Simulation summary

Hf2V2C3 (space group C2/m) by PBEsol -> density of states within about 0.2 eV of the Fermi energy 0.409 states/eV per atom
Na3OsS4 (space group I4/mmm) by r2SCAN -> density of states within about 0.2 eV of the Fermi energy 0.600 states/eV per atom
PtPd$_{2}$NiGe$_{4}$ (space group Pm), +1.5% uniaxial strain along [001] by WC -> density of states within about 0.2 eV of the Fermi energy 0.316 states/eV per atom, strain energy 1.302 meV/atom, σ$_{uniaxial}$ (tensile > 0) 1.575 GPa
WSbBi (space group I4/mmm), -0.8% uniaxial strain along [001] by SCAN -> density of states within about 0.2 eV of the Fermi energy 0.435 states/eV per atom
TiNbSb (space group I4/mmm) by PBEsol -> density of states within about 0.2 eV of the Fermi energy 0.713 states/eV per atom, G$_{VRH}$ 33.14 GPa, Hill-averaged Young's modulus 91.82 GPa, energy difference ΔE with respect to the I4mm phase -55.86 meV/atom, Hill-averaged Poisson ratio 0.385
MgPd$_{5}$Al$_{4}$ (space group P4/mmm), -3% biaxial strain in the (100) plane by LDA -> density of states within about 0.2 eV of the Fermi energy 0.340 states/eV per atom
double perovskite Ba$_{2}$CuOsO$_{6}$, -3% biaxial strain in the (001) plane by PBEsol -> density of states within about 0.2 eV of the Fermi energy 0.589 states/eV per atom, spin polarisation in the vicinity of the Fermi level 59.64 %, largest local spin magnetic moment μ$_{spin}$ 0.518 μ_B, half-trace of the in-plane stress tensor (compression negative) -3.552 GPa
Al$_{3}$NiPt (space group P3m1) by PBEsol -> density of states within about 0.2 eV of the Fermi energy 0.210 states/eV per atom, G$_{VRH}$ 83.62 GPa, Hill-averaged Young's modulus 211.8 GPa, elastic stiffness c11 246.3 GPa, elastic stiffness c12 98.80 GPa, elastic stiffness c13 92.14 GPa
Ca2TaPt4Si3 (space group P-4m2) by rev-vdW-DF2 -> density of states within about 0.2 eV of the Fermi energy 0.654 states/eV per atom
B2 IrAl (space group Pm-3m) by PBEsol -> density of states within about 0.2 eV of the Fermi energy 0.252 states/eV per atom, G$_{VRH}$ 100.6 GPa, Hill-averaged Young's modulus 265.8 GPa, elastic stiffness c11 330.8 GPa, elastic stiffness c12 206.3 GPa, elastic stiffness c44 138.8 GPa
fct FePt by LDA -> density of states within about 0.2 eV of the Fermi energy 0.723 states/eV per atom, average band velocity magnitude at E$_{F}$ 4.543 10⁵ m/s, spin polarisation in the vicinity of the Fermi level -15.74 %, largest local spin magnetic moment μ$_{spin}$ 2.663 μ_B, spin-orbit-induced magnetic anisotropy energy (positive for an easy axis) 1.719 meV/atom, K$_{u}$ 21.21 MJ/m³ [experiment: ordered moment = 2.8 μB (for Fe, by neutron diffraction, on a bulk sample); FePt (L1_0, P4/mmm): magnetic anisotropy constant = 6.6 MJ/m³ (uniaxial Ku)]
Ni$_{3}$Cu$_{5}$ (space group P4mm) by rSCAN -> density of states within about 0.2 eV of the Fermi energy 0.817 states/eV per atom
ordered IrNiGe$_{0.5}$Si$_{0.5}$ (space group P4mm) by PBEsol+SOC -> density of states within about 0.2 eV of the Fermi energy 0.832 states/eV per atom
Sc$_{4}$RhAu$_{2}$Ga (space group R$\bar{3}$m) by PBEsol -> density of states within about 0.2 eV of the Fermi energy 0.654 states/eV per atom
Sc$_{4}$FePd$_{2}$Zn (space group R$\bar{3}$m) by PBEsol -> density of states within about 0.2 eV of the Fermi energy 0.597 states/eV per atom, G$_{VRH}$ 44.60 GPa, Hill-averaged Young's modulus 118.2 GPa, elastic stiffness c11 172.2 GPa, elastic stiffness c12 90.10 GPa, elastic stiffness c13 78.74 GPa
Hg$_{2}$ZnSb$_{2}$ (space group P3m1), -1% biaxial strain in the (0001) plane by TM -> density of states within about 0.2 eV of the Fermi energy 0.388 states/eV per atom, strain energy 2.281 meV/atom, half-trace of the in-plane stress tensor (compression negative) -0.616 GPa
Y$_{2}$Ir$_{4}$InGe$_{3}$ (space group P$\bar{4}$m2) by PBEsol -> density of states within about 0.2 eV of the Fermi energy 0.566 states/eV per atom
Zr3C2N (space group Immm), on the lattice of Ti3C2N by r2SCAN -> density of states within about 0.2 eV of the Fermi energy 0.175 states/eV per atom
Ti3MoCu3 (space group R3m), at 4.5 GPa by r2SCAN -> density of states within about 0.2 eV of the Fermi energy 0.829 states/eV per atom
Zr$_{2}$AuIn$_{3}$ (space group R$\bar{3}$m) by PBEsol -> density of states within about 0.2 eV of the Fermi energy 0.588 states/eV per atom
Cs$_{2}$TcF$_{6}$ (space group P$\bar{3}$m1) by PBEsol (remark: doubtful: the average over energy may be far from the value at the Fermi level itself, and can even change the other way) -> density of states within about 0.2 eV of the Fermi energy 1.816 states/eV per atom
YGe (space group P6$_{3}$/mmc), started as wurtzite by vdW-DF3-opt1 -> density of states within about 0.2 eV of the Fermi energy 1.235 states/eV per atom, average band velocity magnitude at E$_{F}$ 2.723 10⁵ m/s, energy difference ΔE with respect to the Cmcm phase 619.8 meV/atom
ordered Hf$_{2}$TiSi$_{0.5}$Ge$_{1.5}$ (space group Amm2), +1.2% uniaxial strain along [100] by SOGGA -> density of states within about 0.2 eV of the Fermi energy 0.858 states/eV per atom, strain energy 1.422 meV/atom, σ$_{uniaxial}$ (tensile > 0) 2.136 GPa
ordered GaAsSe$_{1.5}$Te$_{1.5}$ (space group P2/m), +1% uniaxial strain along [010], other dimensions held by MS0 -> density of states within about 0.2 eV of the Fermi energy 0.340 states/eV per atom